Simulation summary

formula  symmetry  measured  method  shear modulus μ [GPa]  modulus of elasticity in tension [GPa]  Poisson's ratio ν  mass density [g cm⁻³]  modulus of hydrostatic compression [GPa]  Ranganathan–Ostoja-Starzewski anisotropy index
Ca2Ni2In  #71  -  DFT (r2SCAN)  26.9  70.6  0.31  4.99  60.1  0.39
Ni2CuZn5  #139  -  DFT (r2SCAN)  48.8  131  0.35  8.58  142  3.1
CrB2  P63/mmc  CrB2 (AlB2 type, P6/mmm): density 5.16 g/cm³ (X-ray density); CrB2 (P6/mmm): shear modulus 175 GPa (single crystal, 300 K, rectangular parallelepiped resonance), Young's modulus 540 GPa, Poisson's ratio 0.206 (single crystal, 300 K, rectangular parallelepiped resonance), bulk modulus 228 GPa  DFT (r2SCAN)  252  583  0.16  5.26  285  0.02
SrAg2F6  P21/m  -  DFT (r2SCAN)  22.4  57.4  0.28  5.19  42.9  0.30